DFT results

Compound	Case	Theory	Theoretical least direct gap [eV]	measured
elpasolite cesium silver bismuth bromide	at the r2SCAN+rVV10 geometry	DD-r²SCANH with spin-orbit coupling	3.01	Cs2AgBiBr6 (Fm-3m): smallest direct gap 2.5 eV (film, optical absorption)